First-principles data

SCAN gives NiAl [P6/mmm] a volume of 13 Å³/atom. Experiment gives NiAl (Pm-3m) a volume of 11.96 Å³/atom (diffraction).

WC gives Rh2Sb [Fm-3m] an electronic density of states near the Fermi level (within about 0.2 eV) of 0.418 states/eV per atom and a mean Fermi speed of 7.073 10⁵ m/s.

r2SCAN+D3(BJ)-ATM gives cadmium silicon phosphide chalcopyrite a volume of 21 Å³/atom.

r2SCAN+rVV10 predicts that ordered SnPbSTe0.5Se0.5 [Pm] (uniaxial [100] strain of +2.4%, laterally clamped) has a lowest optical phonon frequency at Γ (imaginary shown as negative) of 26.09 1/cm.

r2SCAN+D3(BJ) predicts that ordered Hf0.5Ti0.5S2 [P-3m1] (biaxial ε∥ = +3.6%, (0001) plane) has an out-of-plane strain normal to (0001) of -1.683 %.

DFT-PBEsol predicts that ZnLiZrSc [P4mm] has a lowest optical phonon frequency at Γ (imaginary shown as negative) of 123.1 1/cm.

PBEsol+DMFT predicts that TiMg4SiO8 [F-43m] has a largest lasting magnetic moment of any d shell in the paramagnetic regime of 0.000 μ_B and an instantaneous d-shell moment (maximum over sites) of 1.192 μ_B.

r2SCAN+SOC predicts that CuZr4Mg [P4/mmm] has a computed E_gap of 0.0 eV.

DFT-r2SCAN predicts that B8 barium oxide has a total (electronic + ionic) dielectric constant of 23. Measurements on BaO (rocksalt, Fm-3m) find a static permittivity of 34.

DFT-PBEsol predicts that Cd4ScZr3 [I4mm] has a lowest optical phonon frequency at Γ (imaginary shown as negative) of 86.03 1/cm.

PET-OMat-S (machine-learned potential) predicts that Fe5Mo [C2/m] has an incompressibility of 172 GPa.

DFT-r2SCAN gives Al4NP2As [Pm] (remark: without LO-TO splitting) a highest Γ-point phonon frequency of 623 1/cm.

HISS predicts that Bi2Mn2Ba [I4/mmm] (at 1.5 gigapascals) has a computed E_gap of 0.8 eV.

DFT-PBEsol predicts that ZrSc2N [Immm] (remark: without LO-TO splitting) has a highest Γ-point phonon frequency of 508 1/cm.

DFT-r2SCAN gives Cs2BiOF5 [I4mm] (remark: without LO-TO splitting) a highest Γ-point phonon frequency of 685 1/cm.

DFT-r2SCAN predicts that MoAlSi [Fdd2] has an electronic density of states near the Fermi level (within about 0.2 eV) of 0.550 states/eV per atom, an isotropically averaged Drude plasma energy of 3.374 eV and a ρ0λ averaged over transport directions of 15.45 10⁻¹⁶ Ω m².

r2SCAN+D3(BJ)-ATM predicts that BeCd3S2Se2 [R3m] has a computed E_gap of 1.5 eV.

MS-B86bl gives YB2C2 [P4/mbm] an electronic density of states near the Fermi level (within about 0.2 eV) of 0.178 states/eV per atom.

EAM (force field) gives CoW2Mo [Ama2] a volume of 16 Å³/atom.

DFT-HSE06 gives Ni3Pt5Ir [P31m] an electronic density of states near the Fermi level (within about 0.2 eV) of 0.298 states/eV per atom, a spin polarisation in the vicinity of the Fermi level of -6.53 % and a maximum site-projected spin moment of 1.406 μ_B.

DFT-r2SCAN predicts that Mo4C3 [Cmmm] has a volume of 11 Å³/atom.

HSE06+D3(BJ) gives vanadium disulfide [P63/mmc] a net magnetization of 0.3 Bohr magnetons per atom.

DFT-HSE06 predicts that Mg2LiNi [P4/mmm] (remark: doubtful) has a mean Fermi speed of 6.525 10⁵ m/s.

B3LYP predicts that WBaSe4 [I41/a] has a computed E_gap of 2.0 eV.

HSEsol gives cobalt monoboride [Pnma] (biaxial ε∥ = +1.5%, (010) plane) a volume of 7 Å³/atom. In experiments on unstrained CoB (Pnma), the volume is 7.86 Å³/atom (diffraction).

PET-OMat-S (machine-learned potential) gives GaCo [P213] a volume of 12 Å³/atom. In the lab, GaCo (Pm-3m) shows a volume of 11.92 Å³/atom (diffraction).

DFT-r2SCAN gives MgBa2S2Br2 [I4/mmm] (biaxial ε∥ = +2%, (100) plane) a unit-cell parameter c of 17.04 Å, a crystallographic density Dx of 4.097 g/cm³, a nearest-neighbor distance averaged over all atoms of 2.845 Å, a distance from magnesium to the closest atom in its first coordination shell of 2.455 Å, a longest Mg bond length in the first coordination shell of 2.533 Å and an out-of-plane strain normal to (100) of -1.155 %.

AM05 gives AgAuCs4As2 [C2/m] a volume of 36 Å³/atom.

DFT-PBEsol predicts that coesite (silica) (biaxial ε∥ = +2.4%, (100) plane) has a volume of 12 Å³/atom. In the lab, unstrained SiO2 (C2/c) shows a volume of 11.45 Å³/atom (diffraction).

optB88-vdW gives PtRbO6Cl [P312] (uniaxial [0001] strain of +1%, laterally clamped) a strain energy per atom of 0.309 meV per atom and a stress along the uniaxial loading direction (positive for tension) of 0.652 GPa.

EAM (force field) predicts that L10 CuAu [P4/mmm] (uniaxially strained by -1.6% along [001]) has a strain energy per atom of 0.252 meV per atom and a stress along the uniaxial loading direction (positive for tension) of -0.322 GPa.

SG4 gives quartz-type germanium dioxide (biaxial ε∥ = +1.5%, (0001) plane) a lowest optical phonon frequency at Γ (imaginary shown as negative) of 106.7 1/cm, an average high-frequency dielectric constant of 3.069, a long-wavelength index of refraction (isotropic average) of 1.752 and a birefringence Δn (ne − no) of 0.022. When unstrained GeO2 (P42/mnm) is measured, the electronic permittivity is 4.4 (along c). When unstrained GeO2 (hexagonal, P3121) is measured, the size of the birefringence is 0.04. When unstrained GeO2 (quartz, P3121) is measured, the refractive index is 1.735.